[QSGW] Na2ZrSe3 (C2/m): least direct gap by QSGW = 3.09 eV
[QSGW] Cd2OSe (I-42d): least direct gap by QSGW = 1.59 eV
[QSGW] Ga2SiSe (No. 122): least direct gap by QSGW = 2.20 eV
[QSGW] ordered Mg0.25Zn0.75Te (No. 121): least direct gap by QSGW = 3.18 eV; vs lab value: Mg0.25Zn0.75Te (alloy, F-43m): band gap = 2.4 eV (UV-vis-NIR transmittance)
[QSGW] SbSiTe3 (No. 148): least direct gap by QSGW = 0.84 eV; vs lab value: band gap = 0.6 eV (powder, optical absorption edge)
[QSGW] monoclinic InTaO4: least direct gap by QSGW = 7.08 eV